Computed values

formula, space group, system, theory, V/N [Å³/atom], experimental value
SiSn, "Imm2, #44", uniaxially strained by -2% along [100], PBEsol, 26.6, -
Sn3Se2Te, "P-3m1, #164", "(0001) biaxial strain, ε = +1.5%", SevenNet-0 (machine-learned potential), 29.7, -
Pb3SnTi2O9, "P4mm, #99", -, PBEsol, 12.9, -
Mg8S5Se3, "P3m1, #156", -, MACE-MPA-0 (machine-learned potential), 24.7, -
MgAg5VO6, P-31c, -, PBE+U, 13.1, -
ZnCr2O4, I41/amd, +1.5% biaxial strain in the (001) plane, PET-OMat-S (machine-learned potential), 11.1, "unstrained ZnCr2O4 (Fd-3m): volume = 10.32 Å³/atom (298 K, diffraction)"
face-centered cubic titanium, -, -, r²SCAN+rVV10, 17.2, Ti (P63/mmc): volume = 17.64 Å³/atom (diffraction)
SiGe, "P3m1, #156", uniaxially strained by -1% along [1-100], GFN1-xTB (tight binding), 23.1, -
In5P4As, "I-4, #82", -, PBE, 26.9, -
rutile niobium(IV) oxide, "P4_2/mnm, #136", -, LDA, 11.4, NbO2 (I41/a): volume = 11.59 Å³/atom (diffraction)
SbTe4, "P4/mcc, #124", "(001) biaxial strain, ε = +1.6%", PET-OMat-S (machine-learned potential), 35.1, -
ZnGeN2 (zinc germanium dinitride), "P3m1, #156", "(10-10) biaxial strain, ε = +0.8%", PBE, 12.1, unstrained ZnGeN2 (Pna21): volume = 11.40 Å³/atom (diffraction)
CoPdNi2, "Pmm2, #25", "(010) biaxial strain, ε = +2.4%", PBEsol, 11.9, -
matlockite-type BaFBr, -, -, PET-OMat-S (machine-learned potential), 26.5, volume = 25.20 Å³/atom (diffraction)
RuCoSn2, "P2_1, #4", "(010) biaxial strain, ε = +0.5%", SevenNet-0 (machine-learned potential), 17.0, -
HfPtTe4, "P2/m, #10", at a pressure of 2 GPa, r²SCAN+D3(BJ), 27.2, -
rock-salt yttrium monoarsenide, "Fm-3m, #225", -, PBE, 24.7, volume = 24.21 Å³/atom (diffraction)
Ge3P4, P31c, -, PBEsol, 21.3, -
W, Im-3m, -, r2SCAN, 16.0, "volume = 15.85 Å³/atom (298 K, diffraction)"
Sn2SiGeO8, "Cmmm, #65", at a pressure of 2 GPa, rigid-ion Morse (force field), 10.3, -
InAl2NSb2, I-4m2, -, PBE, 23.1, -
Ca2ZrHfO6, Fm-3m, -, PBEsol, 13.6, -
CaMgGe, "F-43m, #216", "(111) biaxial strain, ε = -3%", SevenNet-0 (machine-learned potential), 25.4, -
akimotoite (magnesium metasilicate), "R-3, #148", "(0001) biaxial strain, ε = -1%", PET-OMat-S (machine-learned potential), 8.9, unstrained MgSiO3 (R-3): volume = 8.75 Å³/atom (diffraction)